Relaxed structures from a DFT study of Ru on Zr's site in PbZrO3 (Pbam)

They can include metastable forms and reference structures, such as a clean host or a free molecule. Learned potentials proposed many of the starting structures, and made any amorphous part.

A periodic cell (O48Pb16RuZr15, charge -2), relaxed in r2SCAN with forces of up to 0.27 eV/Å left:
80
Lattice="-5.9157 0 8.2202 5.9157 0 8.2202 0 11.8259 0" pbc="T T T"
O -0.119 8.959 1.74
O 0.193 2.757 1.908
Zr -1.385 7.35 2.065
O 0.037 5.959 2.173
O -0.037 11.787 2.427
Pb 1.156 1.681 3.88
Pb -1.706 4.471 4.029
O -1.342 1.837 4.113
Pb 1.693 7.225 4.091
O -1.579 7.718 4.112
O 1.31 9.951 4.109
O 1.502 4.17 4.158
Pb -1.127 10.401 4.151
O -2.918 5.88 5.77
O 2.949 5.935 5.785
O -0.017 11.794 5.814
O -2.952 0.002 5.983
O 3.011 11.795 6.027
O 0.022 5.947 6.054
Zr 1.55 10.376 6.141
Zr -1.507 1.469 6.154
Zr 4.39 1.481 6.165
Zr 1.417 4.447 6.187
Zr -1.434 7.383 6.209
Zr -4.362 10.351 6.205
O -3.14 8.729 6.281
O -2.771 3.064 6.41
O 3.15 3.102 6.362
O -0.17 8.994 6.432
O 0.17 2.833 6.462
O 2.791 8.758 6.458
O -1.184 1.125 8.224
O 4.732 1.203 8.208
Pb 1.204 1.547 8.225
O -4.225 4.659 8.171
O 1.822 4.773 8.235
O 4.158 7.017 8.206
O -1.759 7.068 8.226
Pb 1.772 7.474 8.232
Pb -1.174 10.284 8.228
Pb 4.731 10.281 8.227
O -4.709 10.711 8.219
O 1.196 10.702 8.217
Pb -4.665 1.731 8.284
Pb -1.855 4.364 8.289
Pb 4.218 4.416 8.272
Pb -4.223 7.199 8.534
O 0.168 2.843 9.999
O 3.148 3.103 10.044
O -3.07 8.81 10.021
O 2.824 8.775 10.019
O -0.124 8.978 9.988
O -2.833 2.99 10.107
Zr -1.506 1.438 10.283
Zr 4.388 1.478 10.256
Ru -4.409 4.436 10.279
Zr 1.419 4.464 10.285
Zr -1.401 7.409 10.298
Zr -4.366 10.357 10.278
Zr 1.555 10.372 10.282
O 2.947 0.025 10.41
O -0.03 5.888 10.415
O -2.969 0.009 10.453
O -3.035 6.053 10.505
O 2.975 5.911 10.626
O -0.008 11.803 10.641
Pb -1.973 4.399 12.204
O -1.311 1.852 12.328
O 1.65 4.058 12.307
O -1.611 7.746 12.324
O 1.325 9.992 12.325
Pb 1.177 1.494 12.417
Pb 1.856 7.454 12.409
Pb -1.135 10.375 12.394
O 0.006 11.821 13.98
O 0.028 5.947 14.22
Zr 1.437 4.473 14.353
Zr -1.426 7.374 14.358
O 0.22 2.796 14.54
O -0.217 9.043 14.597

A periodic cell (O48Pb16RuZr15, atomic moments summing to 1.9 μB), relaxed in r2SCAN with forces of up to 0.24 eV/Å left:
80
Lattice="-5.9157 0 8.2202 5.9157 0 8.2202 0 11.8259 0" pbc="T T T"
O 0.253 2.95 1.834
O -0.169 8.982 1.794
Zr -1.373 7.323 2.051
O 0.038 5.881 2.177
O 0.017 0.035 2.418
Pb 1.148 1.545 4.086
O -1.305 1.866 4.102
O 1.54 4.161 4.084
Pb -1.748 4.435 4.06
Pb 1.748 7.282 4.074
O -1.614 7.711 4.108
O 1.319 9.965 4.105
Pb -1.12 10.335 4.134
O 0.003 0 5.778
O -2.967 5.904 5.82
O 2.921 5.928 5.792
O -2.945 11.816 5.999
O 2.974 11.822 6.033
O -0.009 5.92 6.058
Zr -1.53 1.469 6.16
Zr 4.39 1.468 6.176
Zr 1.412 4.455 6.163
Zr -1.432 7.374 6.178
Zr -4.373 10.355 6.175
Zr 1.542 10.358 6.155
O 3.166 3.118 6.317
O 0.204 2.801 6.386
O -2.773 3.08 6.398
O -3.157 8.722 6.383
O 2.782 8.748 6.439
O -0.206 9.019 6.397
O -1.191 1.156 8.221
O 4.749 1.233 8.237
Pb 1.189 1.546 8.22
Pb -4.683 1.63 8.249
Pb -1.799 4.4 8.247
O -4.198 4.71 8.242
O 1.788 4.731 8.215
O -1.799 7.032 8.225
O 4.15 7.027 8.211
Pb 1.776 7.445 8.239
Pb 4.723 10.248 8.217
Pb -1.205 10.302 8.222
O -4.73 10.684 8.216
O 1.169 10.69 8.22
Pb 4.211 4.386 8.252
Pb -4.187 7.383 8.261
O 0.168 2.825 10.031
O -3.143 8.724 10.025
O 2.802 8.752 10.037
O -0.169 8.964 10.019
O -2.843 3.083 10.12
O 3.167 3.107 10.077
Zr 4.365 1.448 10.282
Zr -1.534 1.46 10.288
Ru -4.428 4.43 10.275
Zr 1.413 4.452 10.278
Zr -1.421 7.387 10.273
Zr -4.372 10.357 10.274
Zr 1.539 10.351 10.277
O 2.949 0.023 10.412
O -0.029 5.894 10.397
O -2.942 11.811 10.429
O -3.057 5.849 10.552
O 2.958 5.918 10.621
O -0.019 11.817 10.643
O -1.309 1.84 12.334
O 1.616 4.083 12.325
Pb -1.857 4.389 12.34
Pb 1.84 7.397 12.325
O -1.679 7.692 12.304
O 1.327 9.987 12.323
Pb 1.149 1.484 12.367
Pb -1.146 10.382 12.357
O -0.012 11.811 13.996
O -0.026 5.893 14.238
Zr 1.427 4.459 14.371
Zr -1.44 7.363 14.359
O 0.222 2.789 14.592
O -0.204 8.999 14.603

A periodic cell (O48Pb16RuZr15, charge +2, atomic moments summing to 1.9 μB), relaxed in r2SCAN with forces of up to 0.19 eV/Å left:
80
Lattice="-5.9157 0 8.2202 5.9157 0 8.2202 0 11.8259 0" pbc="T T T"
O 0.293 3.056 1.787
O -0.167 8.973 1.783
Zr -1.411 7.357 2.044
O 0.11 5.791 2.158
O 0.042 0.089 2.379
O 1.531 4.142 4
O -1.314 1.876 4.101
Pb -1.776 4.358 4.063
Pb 1.801 7.38 4.137
O -1.607 7.697 4.097
O 1.317 9.984 4.101
Pb 1.149 1.451 4.161
Pb -1.129 10.268 4.205
O -0.004 0.008 5.787
O 2.897 5.942 5.753
O -3.009 5.942 5.861
O -2.986 0.027 6.014
O 2.927 0.04 6.019
O -0.005 5.907 6.07
Zr -1.543 1.472 6.165
Zr 4.387 1.459 6.176
Zr 1.416 4.453 6.172
Zr -1.431 7.358 6.175
Zr -4.385 10.352 6.155
Zr 1.544 10.358 6.177
O 3.213 3.174 6.255
O -0.224 9.036 6.338
O 0.221 2.798 6.363
O -2.748 3.123 6.412
O 2.774 8.728 6.393
O -3.125 8.759 6.406
O -1.206 1.174 8.224
O 4.734 1.303 8.247
Pb -4.702 1.543 8.247
Pb 1.173 1.527 8.226
Pb -1.745 4.418 8.239
O 1.795 4.701 8.201
O -1.787 7.025 8.228
O 4.158 7.012 8.212
Pb -4.166 7.447 8.218
Pb 1.77 7.412 8.228
Pb 4.731 10.229 8.211
Pb -1.228 10.305 8.212
O -4.738 10.723 8.211
O 1.166 10.676 8.218
Pb 4.215 4.338 8.253
O -4.19 4.737 8.314
O 0.151 2.84 10.022
O -3.138 8.73 10.015
O 2.834 8.744 10.024
O -0.16 8.965 10.016
O 3.205 3.13 10.122
O -2.898 3.151 10.115
Zr 4.326 1.391 10.303
Zr -1.531 1.466 10.296
Zr 1.417 4.438 10.276
Ru -4.425 4.462 10.284
Zr -1.398 7.401 10.266
Zr 1.529 10.331 10.279
Zr -4.376 10.368 10.272
O 2.913 0.018 10.409
O -0.011 5.902 10.381
O -2.939 11.82 10.432
O -3.077 5.825 10.579
O 2.962 5.929 10.601
O -0.043 11.819 10.631
O -1.312 1.862 12.331
O 1.62 4.104 12.341
Pb 1.826 7.342 12.326
O -1.675 7.691 12.301
O 1.315 9.983 12.319
Pb -1.172 10.393 12.32
Pb 1.149 1.477 12.385
Pb -1.801 4.399 12.421
O -0.051 11.793 13.999
O -0.084 5.811 14.22
Zr 1.434 4.441 14.386
Zr -1.421 7.355 14.366
O 0.27 2.744 14.591
O -0.168 8.954 14.647

A periodic cell (O48Pb16RuZr15, charge +4), relaxed in r2SCAN with forces of up to 0.19 eV/Å left:
80
Lattice="-5.9157 0 8.2202 5.9157 0 8.2202 0 11.8259 0" pbc="T T T"
O 0.32 3.112 1.718
O -0.154 8.984 1.755
Zr -1.449 7.413 2.03
O 0.154 5.767 2.167
O 0.067 0.11 2.422
O 1.49 4.119 3.896
Pb -1.745 4.387 4.004
O -1.303 1.911 4.098
Pb 1.809 7.435 4.057
O -1.594 7.685 4.101
O 1.333 9.953 4.098
Pb 1.156 1.432 4.181
Pb -1.133 10.277 4.204
O 2.859 5.952 5.688
O 0.016 0.017 5.757
O -3.033 5.948 5.874
O -2.974 0.033 6.006
O 2.918 0.065 5.976
O -0.039 5.862 6.133
Zr -4.374 10.35 6.142
Zr -1.538 1.491 6.163
Zr 4.398 1.466 6.173
O 3.259 3.221 6.236
Zr 1.438 4.467 6.211
Zr -1.428 7.36 6.169
Zr 1.56 10.354 6.182
O -0.207 9.027 6.347
O 0.244 2.802 6.352
O 2.815 8.744 6.417
O -2.749 3.135 6.477
O -3.112 8.759 6.469
O -1.187 1.166 8.217
Pb -4.687 1.494 8.239
Pb 1.186 1.512 8.22
Pb -1.681 4.44 8.211
O 1.821 4.708 8.202
O -1.802 6.972 8.244
O 4.159 6.956 8.202
Pb 1.754 7.424 8.206
Pb -4.151 7.462 8.217
Pb -1.229 10.326 8.198
Pb 4.729 10.26 8.179
O 1.177 10.69 8.211
O -4.732 10.788 8.209
O 4.75 1.283 8.252
Pb 4.253 4.371 8.272
O -4.175 4.807 8.396
O 0.145 2.864 9.986
O -3.158 8.709 10.004
O 2.841 8.735 10.013
O -0.149 8.97 10.005
O 3.234 3.147 10.139
O -2.918 3.177 10.082
Zr 4.316 1.381 10.301
Zr -1.505 1.467 10.301
Zr 1.43 4.433 10.273
Ru -4.389 4.46 10.279
Zr -1.367 7.409 10.262
Zr 1.528 10.338 10.276
Zr -4.372 10.384 10.267
O 2.922 0.01 10.421
O 0.018 5.915 10.395
O -2.927 0 10.462
O -0.033 0.001 10.629
O -3.088 5.814 10.6
O 2.981 5.919 10.62
O -1.274 1.885 12.333
O 1.619 4.09 12.347
Pb 1.822 7.331 12.31
O -1.679 7.692 12.292
O 1.338 9.982 12.319
Pb -1.192 10.408 12.312
Pb 1.174 1.448 12.401
Pb -1.682 4.435 12.506
O -0.058 11.773 14.004
O -0.162 5.719 14.171
Zr 1.463 4.432 14.352
Zr -1.436 7.371 14.365
O 0.31 2.72 14.611
O -0.126 8.909 14.673

A periodic cell (O48Pb16RuZr15, charge -4), relaxed in r2SCAN with forces of up to 0.12 eV/Å left:
80
Lattice="-5.9157 0 8.2202 5.9157 0 8.2202 0 11.8259 0" pbc="T T T"
O -0.251 9.126 1.897
Zr -1.368 7.397 2.031
O 0.125 2.805 2.115
Ru 1.441 4.388 2.057
O -0.093 5.844 2.283
O 0.008 0.039 2.43
Pb -1.576 4.546 3.885
Pb 1.173 1.597 3.956
O 1.701 4.229 4.117
Pb 1.787 7.202 4.077
O -1.556 7.798 4.067
O 1.326 10.004 4.101
Pb -1.108 10.331 4.067
O -1.498 1.768 4.151
O -2.833 5.88 5.558
O 0.026 0.032 5.826
O 3.003 5.942 5.826
O 0.066 5.975 5.898
Zr -4.388 4.446 6.143
Zr 1.543 10.384 6.128
O -2.926 11.805 6.146
O 2.996 11.819 6.062
Zr -1.527 1.48 6.169
Zr 4.413 1.488 6.152
Zr 1.431 4.457 6.184
Zr -1.437 7.404 6.162
Zr -4.333 10.333 6.206
O 0.193 2.829 6.306
O 3.16 3.12 6.345
O -3.118 8.707 6.305
O -0.179 9.049 6.326
O 2.795 8.765 6.431
O -2.838 3.048 6.573
O -1.11 1.107 8.228
O 4.721 1.341 8.218
Pb 1.209 1.523 8.195
O -5.03 4.205 8.212
O 1.665 4.769 8.217
O 4.159 7.064 8.212
O -1.408 7.212 8.216
Pb 1.759 7.46 8.206
Pb -1.187 10.265 8.2
Pb 4.755 10.356 8.192
O -4.734 10.643 8.23
O 1.173 10.685 8.212
Pb -4.678 1.875 8.294
Pb 4.331 4.388 8.253
Pb -1.972 4.607 8.357
Pb -4.315 6.714 8.44
O 2.785 8.751 10.008
O 0.237 2.758 10.145
O -2.9 2.971 10.107
O 3.155 3.14 10.057
O -3.063 8.772 10.104
O -0.138 9.037 10.084
Zr -4.338 10.318 10.246
O 2.953 0.017 10.32
Zr -1.539 1.461 10.255
Zr 4.381 1.486 10.298
Zr 1.412 4.463 10.27
Zr -1.388 7.435 10.287
Zr 1.539 10.378 10.296
O -2.949 11.806 10.396
O 0.069 5.976 10.525
O -2.915 5.94 10.553
O 2.967 5.94 10.624
O -0.022 11.797 10.634
O -1.39 1.763 12.304
O 1.622 4.08 12.316
Pb -1.887 4.377 12.274
Pb 1.835 7.365 12.322
O 1.363 10.049 12.343
Pb 1.156 1.596 12.35
O -1.581 7.726 12.358
Pb -1.112 10.403 12.372
O -0.016 11.8 14.047
O 0.222 2.774 14.325
O 0.155 6.024 14.311
Zr -1.381 7.399 14.379
O -0.219 9.073 14.585

A periodic cell (O48Pb16RuZr15, charge -3, atomic moments summing to 0.6 μB), relaxed in r2SCAN with forces of up to 0.17 eV/Å left:
80
Lattice="-5.9157 0 8.2202 5.9157 0 8.2202 0 11.8259 0" pbc="T T T"
O -0.215 9.059 1.837
O 0.147 2.802 2.031
Zr -1.404 7.391 2.06
O -0.031 5.925 2.193
O -0.015 0.007 2.433
Pb 1.155 1.645 3.949
Pb -1.668 4.477 3.896
O -1.426 1.838 4.131
O 1.653 4.236 4.123
Pb 1.742 7.215 4.098
O -1.583 7.731 4.1
O 1.312 9.988 4.107
Pb -1.112 10.374 4.117
O -2.912 5.896 5.791
O 2.979 5.954 5.815
O -0.011 11.824 5.793
O 0.066 5.977 5.988
O 2.983 11.822 6.043
O -2.944 0.011 6.054
Zr 4.393 1.483 6.145
Zr 1.543 10.383 6.133
Zr -1.525 1.493 6.165
Zr 1.43 4.448 6.186
Zr -1.419 7.394 6.195
O -3.119 8.734 6.246
Zr -4.34 10.354 6.21
O 0.211 2.81 6.33
O 3.179 3.138 6.317
O 2.797 8.77 6.449
O -0.163 9.027 6.393
O -2.807 3.067 6.532
O -1.118 1.114 8.213
O 4.713 1.33 8.204
Pb 1.211 1.53 8.216
O -4.844 4.274 8.156
O 1.73 4.749 8.221
O 4.182 7.047 8.21
O -1.583 7.191 8.237
Pb 1.777 7.462 8.205
Pb -1.179 10.272 8.215
Pb 4.757 10.303 8.204
O -4.718 10.651 8.225
O 1.176 10.723 8.21
Pb -4.657 1.872 8.268
Pb 4.337 4.408 8.265
Pb -1.912 4.492 8.375
Pb -4.213 6.884 8.564
O 2.802 8.772 9.994
O -0.125 9.015 10.025
O 0.23 2.771 10.115
O -2.868 2.973 10.092
O 3.189 3.157 10.074
O -3.11 8.733 10.075
Zr -1.529 1.439 10.259
Zr 4.39 1.481 10.27
Ru -4.44 4.416 10.256
Zr 1.416 4.461 10.264
Zr -1.375 7.433 10.318
Zr -4.352 10.315 10.256
Zr 1.547 10.381 10.286
O 2.943 0.039 10.358
O -2.949 11.791 10.398
O 0.003 5.914 10.459
O 2.958 5.934 10.612
O -2.937 5.984 10.604
O -0.026 11.787 10.621
O -1.385 1.757 12.296
O 1.696 4.064 12.301
Pb -1.899 4.382 12.302
O 1.334 10.018 12.328
Pb 1.159 1.549 12.365
Pb 1.852 7.448 12.436
O -1.58 7.766 12.354
Pb -1.128 10.397 12.389
O -0.02 11.793 14.021
O 0.064 5.959 14.203
O 0.22 2.749 14.314
Zr 1.464 4.442 14.329
Zr -1.392 7.39 14.375
O -0.2 9.047 14.597

A periodic cell (O48Pb16RuZr15, charge -1, atomic moments summing to 1 μB), relaxed in r2SCAN with forces of up to 0.26 eV/Å left:
80
Lattice="-5.9157 0 8.2202 5.9157 0 8.2202 0 11.8259 0" pbc="T T T"
O -0.167 8.986 1.783
O 0.177 2.856 1.85
Zr -1.381 7.33 2.052
O 0.006 5.92 2.19
O 0 0.006 2.43
Pb 1.139 1.582 4.032
Pb -1.726 4.443 4.033
Pb 1.722 7.22 4.02
O -1.323 1.866 4.11
O 1.536 4.171 4.092
O -1.62 7.725 4.113
O 1.317 9.956 4.106
Pb -1.124 10.367 4.131
O -2.965 5.906 5.813
O 2.924 5.931 5.775
O 0.002 11.824 5.777
O -2.939 11.812 5.994
O 2.978 11.818 6.023
O -0.008 5.916 6.054
Zr 1.544 10.361 6.144
Zr -1.528 1.471 6.162
Zr 4.391 1.47 6.174
Zr 1.423 4.452 6.171
Zr -1.43 7.368 6.179
Zr -4.372 10.361 6.183
O 3.164 3.112 6.33
O 0.205 2.804 6.391
O -2.773 3.077 6.409
O -3.158 8.721 6.388
O -0.2 9.012 6.407
O 2.796 8.765 6.466
O -1.177 1.145 8.22
O 4.732 1.2 8.224
Pb 1.203 1.539 8.216
O -4.219 4.699 8.234
O 1.795 4.741 8.219
O -1.793 7.038 8.222
O 4.144 7.014 8.208
Pb 1.772 7.452 8.235
Pb -1.2 10.292 8.229
Pb 4.715 10.261 8.219
O -4.727 10.683 8.218
O 1.172 10.697 8.215
Pb -4.682 1.676 8.3
Pb -1.835 4.394 8.292
Pb 4.234 4.397 8.271
Pb -4.191 7.373 8.28
O 0.169 2.827 10.024
O -3.136 8.738 10.011
O 2.791 8.755 10.023
O -0.168 8.975 10.014
O -2.83 3.027 10.113
O 3.147 3.107 10.072
Zr -1.528 1.454 10.285
Zr 4.387 1.471 10.271
Ru -4.426 4.426 10.275
Zr 1.417 4.452 10.277
Zr -1.426 7.381 10.282
Zr -4.375 10.356 10.277
Zr 1.547 10.366 10.277
O 2.949 0.023 10.411
O -0.014 5.903 10.403
O -2.938 11.799 10.436
O -3.006 5.9 10.564
O 2.951 5.918 10.629
O -0.008 11.812 10.652
O -1.297 1.839 12.332
O 1.617 4.072 12.323
Pb -1.877 4.389 12.293
Pb 1.837 7.394 12.335
O -1.655 7.72 12.31
O 1.336 9.979 12.326
Pb -1.141 10.379 12.35
Pb 1.163 1.479 12.372
O -0.009 11.808 13.989
O -0.019 5.903 14.234
Zr 1.432 4.459 14.368
Zr -1.446 7.365 14.355
O 0.213 2.798 14.595
O -0.199 8.998 14.611

A periodic cell (O48Pb16RuZr15, charge +1, atomic moments summing to 2.8 μB), relaxed in r2SCAN with forces of up to 0.27 eV/Å left:
80
Lattice="-5.9157 0 8.2202 5.9157 0 8.2202 0 11.8259 0" pbc="T T T"
O 0.247 2.977 1.819
O -0.158 8.964 1.789
Zr -1.387 7.336 2.047
Ru 1.481 4.443 2.062
O 0.068 5.811 2.162
O 0.012 0.043 2.417
O 1.53 4.161 4.003
Pb 1.141 1.484 4.118
O -1.319 1.873 4.104
Pb -1.764 4.407 4.064
Pb 1.777 7.33 4.093
O -1.609 7.689 4.1
O 1.323 9.976 4.104
Pb -1.124 10.326 4.156
O -0.001 0.004 5.78
O 2.919 5.925 5.769
O -2.978 5.909 5.851
O -2.956 0 5.999
O 2.96 0.007 6.02
O -0.005 5.906 6.044
Zr -1.54 1.473 6.163
Zr 4.386 1.466 6.17
Zr 1.422 4.455 6.172
Zr -1.423 7.367 6.174
Zr -4.377 10.358 6.169
Zr 1.545 10.357 6.163
O 3.171 3.134 6.272
O 0.204 2.809 6.367
O -2.777 3.094 6.429
O -3.145 8.731 6.385
O 2.784 8.74 6.432
O -0.207 9.02 6.382
O -1.198 1.171 8.225
O 4.735 1.255 8.238
Pb 1.18 1.539 8.219
Pb -4.692 1.599 8.249
Pb -1.754 4.415 8.244
Pb 4.212 4.363 8.246
O 1.776 4.714 8.203
O -1.787 7.027 8.224
O 4.157 7.014 8.218
Pb -4.164 7.431 8.238
Pb 1.771 7.444 8.238
Pb 4.724 10.246 8.216
Pb -1.206 10.302 8.221
O -4.734 10.69 8.215
O 1.173 10.687 8.22
O -4.205 4.7 8.318
O 0.154 2.837 10.026
O -3.13 8.737 10.016
O 2.825 8.747 10.036
O -0.154 8.959 10.013
O -2.877 3.131 10.121
O 3.168 3.115 10.094
Zr 4.346 1.432 10.289
Zr -1.536 1.463 10.293
Zr 1.417 4.446 10.275
Zr -1.411 7.391 10.27
Zr 1.537 10.344 10.278
Zr -4.373 10.366 10.273
O -2.956 0.006 10.432
O 2.932 0.025 10.416
O -0.027 5.889 10.395
O -3.054 5.858 10.565
O 2.961 5.917 10.609
O -0.034 11.819 10.633
O -1.309 1.853 12.327
O 1.608 4.093 12.336
Pb 1.835 7.382 12.338
O -1.671 7.691 12.307
O 1.321 9.983 12.321
Pb 1.149 1.47 12.366
Pb -1.795 4.412 12.369
Pb -1.155 10.384 12.353
O -0.023 11.809 13.993
O -0.04 5.863 14.25
Zr 1.434 4.446 14.369
Zr -1.432 7.362 14.369
O 0.226 2.785 14.597
O -0.194 8.986 14.617

A periodic cell (O48Pb16RuZr15, charge +3, atomic moments summing to 0.9 μB), relaxed in r2SCAN with forces of up to 0.16 eV/Å left:
80
Lattice="-5.9157 0 8.2202 5.9157 0 8.2202 0 11.8259 0" pbc="T T T"
O 0.337 3.1 1.787
O -0.165 8.978 1.766
Zr -1.413 7.358 2.046
O 0.112 5.795 2.18
O 0.054 0.106 2.399
O 1.535 4.148 3.954
O -1.314 1.892 4.096
Pb -1.773 4.381 4.062
Pb 1.8 7.42 4.131
O -1.609 7.699 4.103
O 1.313 9.957 4.099
Pb 1.138 1.435 4.172
Pb -1.142 10.259 4.202
O 2.885 5.939 5.728
O 0.008 0.016 5.764
O -3.019 5.941 5.87
O -2.988 0.029 6.024
O 2.917 0.05 5.995
O -0.01 5.904 6.076
Zr -4.39 10.349 6.145
Zr -1.545 1.476 6.159
Zr 4.39 1.454 6.18
O 3.234 3.193 6.248
Zr 1.423 4.465 6.189
Zr -1.435 7.357 6.182
Zr 1.545 10.357 6.184
O -0.231 9.043 6.339
O 0.226 2.807 6.352
O -2.745 3.127 6.426
O 2.773 8.722 6.384
O -3.127 8.762 6.431
O -1.201 1.18 8.217
Pb -4.7 1.48 8.235
Pb 1.173 1.522 8.226
Pb -1.716 4.405 8.231
O 1.8 4.703 8.201
O -1.793 7.004 8.236
O 4.154 6.994 8.207
Pb 1.769 7.413 8.236
Pb -4.165 7.451 8.217
Pb 4.713 10.224 8.204
Pb -1.236 10.319 8.21
O 1.167 10.681 8.214
O -4.75 10.767 8.209
O 4.743 1.301 8.257
Pb 4.218 4.351 8.262
O -4.203 4.752 8.352
O 0.154 2.842 10.016
O -3.143 8.729 10.005
O 2.838 8.744 10.023
O -0.156 8.963 10.008
O 3.211 3.128 10.125
O -2.889 3.159 10.098
Zr 4.303 1.376 10.307
Zr -1.531 1.468 10.297
Zr 1.419 4.438 10.282
Ru -4.405 4.466 10.287
Zr -1.383 7.41 10.261
Zr 1.522 10.325 10.278
Zr -4.381 10.371 10.273
O -2.946 -0.001 10.445
O 2.904 0.011 10.419
O -0.013 5.899 10.386
O -3.111 5.814 10.551
O 2.962 5.927 10.607
O -0.051 11.818 10.631
O -1.301 1.878 12.337
O 1.607 4.097 12.348
Pb 1.826 7.333 12.323
O -1.686 7.682 12.293
O 1.318 9.977 12.321
Pb -1.182 10.403 12.317
Pb 1.149 1.462 12.383
Pb -1.74 4.388 12.456
O -0.061 11.785 14.001
O -0.119 5.769 14.206
Zr 1.442 4.434 14.379
Zr -1.428 7.351 14.362
O 0.284 2.731 14.6
O -0.159 8.936 14.661

A periodic cell (O48Pb16RuZr15, charge -3, atomic moments summing to 1 μB), relaxed in r2SCAN with forces of up to 0.18 eV/Å left:
80
Lattice="-5.9157 0 8.2202 5.9157 0 8.2202 0 11.8259 0" pbc="T T T"
O -0.286 9.15 1.812
O 0.339 2.512 1.925
Ru 0.825 4.513 2.077
O 0.355 6.541 2.105
Zr -1.467 7.48 2.087
Zr 1.489 10.342 2.083
O -0.022 11.791 2.553
Pb -1.423 4.39 3.852
Pb 1.72 7.314 3.911
Pb 1.221 1.62 3.978
O 1.242 4.146 4.135
O -1.606 7.62 4.139
O -1.29 1.889 4.166
O 1.302 9.951 4.157
Pb -1.157 10.411 4.234
O 2.941 5.889 5.835
O -0.011 11.817 5.852
O -3.02 5.945 6.037
O -2.911 11.808 6.013
O 0.035 5.961 6.137
O 3.063 11.71 6.056
Zr -1.527 1.527 6.204
Zr 4.357 1.505 6.181
O 2.943 2.93 6.168
Zr 1.429 4.442 6.223
Zr -1.42 7.337 6.225
O -3.143 8.749 6.217
Zr -4.357 10.383 6.198
Zr 1.549 10.364 6.181
O -0.182 9.001 6.432
O 0.078 2.864 6.543
O 2.804 8.754 6.531
O -2.938 2.985 6.602
Pb 4.655 10.293 8.132
O 4.657 1.15 8.25
Pb -4.635 1.614 8.197
Pb 1.199 1.618 8.22
O 4.22 6.997 8.234
Pb 1.765 7.356 8.199
Pb -1.192 10.256 8.189
O -4.689 10.648 8.237
O 1.172 10.696 8.244
O -1.171 1.073 8.255
O 1.711 4.659 8.251
O -4.492 4.782 8.268
O -1.746 7.265 8.266
Pb -4.283 7.298 8.371
Pb -2.054 4.449 8.501
Pb 4.483 4.489 8.482
O 2.779 8.754 9.969
O 0.231 2.796 10.058
O -0.193 9.065 10.058
O -2.697 2.999 10.163
O 3.211 3.082 10.202
O -3.226 8.685 10.201
Zr -1.501 1.369 10.292
Zr 4.392 1.4 10.29
Zr 1.468 4.461 10.313
Zr -1.378 7.392 10.307
Zr 1.527 10.351 10.294
O 0.056 5.946 10.38
O -2.967 11.788 10.448
O 3.063 5.861 10.517
O 2.979 11.785 10.513
O -2.841 5.904 10.553
O 0.066 0.01 10.697
Pb -2.041 4.329 12.124
Pb 1.152 1.498 12.327
O -1.255 1.777 12.346
O -1.554 7.76 12.347
O 1.304 9.953 12.342
O 1.447 4.112 12.363
Pb -1.137 10.311 12.44
Pb 1.794 7.421 12.591
O 0.04 0.017 14.045
O 0.05 6 14.23
Zr 1.422 4.447 14.367
Zr -1.47 7.322 14.361
O -0.224 9.031 14.585
O 0.091 2.856 14.701

A periodic cell (O48Pb16RuZr15, charge -3, atomic moments summing to 2.9 μB), relaxed in r2SCAN with forces of up to 0.23 eV/Å left:
80
Lattice="-5.9157 0 8.2202 5.9157 0 8.2202 0 11.8259 0" pbc="T T T"
O -0.291 9.138 1.831
O 0.305 2.573 1.91
Ru 0.619 4.559 2.066
Zr -1.494 7.467 2.091
Zr 1.493 10.342 2.078
O 0.347 6.522 2.16
O -0.015 11.805 2.52
Pb -1.574 4.37 3.882
Pb 1.218 1.624 3.987
Pb 1.771 7.339 3.95
O -1.624 7.677 4.134
O -1.282 1.876 4.152
O 1.475 4.102 4.176
O 1.31 9.955 4.153
Pb -1.14 10.403 4.215
O 0.019 0.002 5.841
O 2.939 5.911 5.887
O -3.008 5.95 5.962
O -2.885 11.781 6.021
O 0.024 5.954 6.082
O 3.077 11.706 6.054
Zr -1.518 1.51 6.198
Zr 4.364 1.505 6.187
Zr 1.416 4.449 6.225
Zr -1.424 7.341 6.205
Zr -4.35 10.376 6.201
Zr 1.554 10.372 6.18
O 2.94 2.902 6.285
O -3.157 8.728 6.256
O -0.182 9.007 6.421
O 0.084 2.866 6.516
O 2.807 8.756 6.526
O -2.938 2.953 6.553
O -1.166 1.063 8.245
Pb -4.628 1.634 8.206
Pb 1.21 1.613 8.206
O -4.296 4.771 8.224
Pb 1.748 7.381 8.185
Pb -1.199 10.256 8.185
Pb 4.669 10.299 8.153
O -4.692 10.646 8.239
O 1.175 10.699 8.239
O 4.67 1.147 8.257
O 1.736 4.681 8.267
O 4.191 6.987 8.252
O -1.744 7.246 8.253
Pb -4.222 7.274 8.35
Pb 4.345 4.472 8.394
Pb -2.029 4.429 8.49
O 2.778 8.753 9.962
O -0.189 9.072 10.047
O 0.226 2.783 10.063
O -2.694 2.98 10.134
O 3.18 3.079 10.196
O -3.213 8.691 10.191
Zr -1.5 1.366 10.288
Zr 4.381 1.4 10.288
Zr 1.43 4.465 10.318
Zr -1.374 7.398 10.31
Zr 1.521 10.347 10.294
O 0.065 5.973 10.376
O -2.956 11.776 10.446
O 2.974 11.787 10.503
O -2.825 5.934 10.554
O 3.006 5.883 10.592
O 0.07 0.006 10.703
Pb -2.102 4.326 12.083
Pb 1.142 1.502 12.317
O 1.32 9.956 12.346
O -1.275 1.758 12.353
O 1.456 4.096 12.355
O -1.546 7.758 12.36
Pb -1.136 10.331 12.455
Pb 1.776 7.41 12.571
O 0.057 0.016 14.052
O 0.063 6.001 14.289
Zr 1.422 4.444 14.368
Zr -1.457 7.329 14.38
O -0.224 9.037 14.597
O 0.095 2.864 14.724
